| Formula | Space group | Theory | Cell volume per atom [Å3/atom] | lab value |
|---|---|---|---|---|
| Zr2Ni2In | P4/mbm | SevenNet-l3i5 (machine-learned potential) | 17.5 | - |
| tetragonal strontium titanate | I4/mcm | DFT (r2SCAN) | 12.0 | volume = 11.84 Å³/atom (diffraction) |
| In2Al2AsSb3 | Pm | DFT-PBEsol | 30.1 | - |
| Sn2Si3GeN8 | Pm | DFT (r2SCAN) | 12.5 | - |